Simulation summary

## ordered Hf0.5Ti0.5O2 (Pc), (010)-oriented surface, 4.7 Å thick
vdW-DF-cx results
remark: doubtful: it includes the strain energy of another functional's geometry
E_surf: 1.2 J m-2

## BiSb3Te3Se3, sheet
DFT (LDA) results
calculated band gap: 0.3 eV

## ordered Sn0.5Si0.5S0.5Te1.25Se0.25, sheet
DFT-PBEsol results
calculated band gap: 0.0 eV

## WMo2C3 (Cm), (010) surface, 4.3 Å film
PET-OMat-S (machine-learned potential) results
E_surf: 3.5 J m-2

## ordered Hf0.25Ti0.25Zr0.5O2 (I-42m), neutral titanium-on-zirconium antisite defect, supercell size: 24 atoms, reference: pure elements
PET-OMAD-S (machine-learned potential) results
E_f: 1.4 eV

## TlGaSeTe (R3m), sheet, 2L
PBE+D3(BJ) results
DOS near EF (about ±0.2 eV): 0.111 states/eV per atom

## Li2AgSb (F-43m)
MACE-MPA-0 (machine-learned potential) results
volume per atom: 18 Å^3/atom
measured: volume = 17.83 Å³/atom (diffraction)

## ordered IrGe0.5Si0.5 (P21), (100)-oriented surface, 14.5 Å thick
DFT-PBE results
electron work function: 4.6 eV

## AgCuCl2 (P3m1), (11-20) surface, 3.9 Å film
DFT-PBE results
electron affinity (EA): 3.7 eV

## PbCdTe2 (R-3m), (11-20) surface, 6.7 Å film
RPBE results
electron affinity (EA): 4.3 eV

## SnSi2O6 (C222)
DFT-PBE results
volume per atom: 16 Å^3/atom

## Cu3Sb, (100) film, about 9 Å thick
DFT-PBE results
DOS near EF (about ±0.2 eV): 0.262 states/eV per atom

## FeSi-type ruthenium monosilicide, (001)-oriented surface, 9.5 Å thick
DFT-PBE results
⟨dNN⟩: 2.417 Å
distance between the top and bottom atomic planes of the slab: 7.834 Å
minimum distance between any two atoms: 2.392 Å

## claudetite (As2O3) (P21/c), sheet, 1 layer
HSE06@PBE results
electron affinity (EA): 1.5 eV

## YMn6Sn2Si2Ge2 (P6/mmm)
DFT-PBEsol results
DOS near EF (about ±0.4 eV): 0.585 states/eV per atom
spin polarisation near the Fermi level: 6.14 %
largest on-site spin moment: 2.026 μB

## TaGa3, (100) film, approx. thickness 10 Å, Al instead of the outermost Ga
DFT-PBEsol results
electron work function: 4.5 eV